First-principles data

HSE06 gives sinoite (Si2N2O) (+3.38% shear, axes [001] and [100]) a computed smallest direct gap of 6.560 eV.
LDA predicts that 1T-PdSe2 (+2% uniaxial strain parallel to [0001]) (remark: without LO-TO splitting) has a highest zone-center phonon frequency of 232 cm⁻¹. Experiment gives unstrained PdSe2 (orthorhombic puckered pentagonal layered, Pbca) a highest zone-centre phonon of 271.5 cm⁻¹ (300 K, Raman).
r2SCAN predicts that BeCu2Cl4 (I-42m) (at 4 GPa) has a volume of 18.1 Å³ per atom.
PBEsol predicts that the beryllium zinc telluride BeZn4Te5 (I-4m2, #119) has an elastic Debye temperature of 240.1 K.
MACE-MPA-0 (machine-learned potential) gives the tin lead silicide Sn2PbSi (I-42d, #122) (-1% uniaxial strain parallel to [110]) (remark: without LO-TO splitting) a highest zone-center phonon frequency of 244 cm⁻¹.
PBEsol predicts that the Y-Mg-Al compound YMgAl (Imma, #74) (in the unit cell of CaMgAl) has an electron-phonon coupling constant λ of 0.460 and an electrons' mean free path at 300 K of 3.963 nm.
PBEsol predicts that Pt2Ni2CuRu3 (Fmmm) (-2% biaxial strain in the (001) plane) has a longest distance from Ru to its first shell of neighbours of 2.667 Å and a strain normal to the (001) plane of 2.430 %.
HSE06+D3 gives F (C2/m, #12) (at 1.5 gigapascals) a volume of 13.6 Å³ per atom.